First-principles data

MACE-MPA-0 (machine-learned potential) gives Pb2Si6C7Ge [P3m1] a second-order elastic constant C44 of 4.08 GPa and a ν (Hill average) of 0.386.

PBE gives MgZn5S6 [Cm] a volume per atom of 21 Å³/atom.

PBE0@PBE gives rutile-type SiO2 a theoretical energy band gap of 8.3 eV. When it is measured, the optical gap is 8.75 eV (single crystal, 290 K, optical absorption threshold).

bond-order (force field) gives zincblende CdSe (+1% [110] uniaxial strain, lateral dimensions fixed) an E_strain of 0.765 meV/atom and a longitudinal stress in uniaxial tension (+) or compression (−) of 0.783 GPa.

MACE-MPA-0 (machine-learned potential) predicts that Ga3AlAs3Sb [Cm] has a Voigt–Reuss–Hill shear modulus of 29.36 GPa and a Hill-averaged Young's modulus of 75.54 GPa.

SCAN gives Hf2S [P63/mmc] (-2.4% biaxial strain in the (0001) plane, other dimensions held) a D(E) averaged from about 0.2 eV below to about 0.2 eV above EF of 0.408 states/eV per atom.

SevenNet-l3i5 (machine-learned potential) gives Mg2CuZnO4 [R3m] a volume per atom of 10 Å³/atom.

optB88-vdW predicts that VSnS4 [P-3m1] (-0.5% uniaxial strain along [1-100]) has a magnetic moment of 0.2 μB/atom.

PBE predicts that La2FeTiS6 [Fm-3m] (at 4.5 GPa) (remark: doubtful) has a D(E) averaged from about 0.2 eV below to about 0.2 eV above EF of 0.206 states/eV per atom.

PBE gives WTiO4 [Cmmm] (-1% uniaxial strain along [001]) a volume per atom of 11 Å³/atom.

PBE predicts that RhCu2Al6 [C2/m] (+2% [100] uniaxial strain, lateral dimensions fixed) has a nearest-neighbor distance averaged over all atoms of 2.518 Å, a shortest bond length from Al to its first coordination sphere of 2.500 Å and a maximum distance from Al to its first-shell neighbors of 3.076 Å.

PBE gives SrPbTi2O6 [P4/mmm] (at 12 GPa) (remark: doubtful) a hole effective mass (harmonic mean over directions) of 1.382 m0.

r2SCAN+rVV10 gives BiPb2TaO6 [Amm2] (remark: doubtful: it relaxed to a cell whose proportions differ from the given one's by over 8%) a volume per atom of 16 Å³/atom.

PBEsol gives TiO2 [P3221] (remark: without LO-TO splitting) a highest optical phonon frequency at Γ of 975 cm⁻¹. When TiO2 (rutile, P42/mnm) is measured, the highest zone-centre phonon is 826 cm⁻¹ (B2g, highest Raman-active mode).

PBE gives MnCo6 [Cmcm] (remark: doubtful) a magnetic moment of 0.9 μB/atom.

PBEsol gives RbBiO3 [Pm-3m] (ε_[110] = -1.6%, uniaxial) a volume per atom of 15 Å³/atom.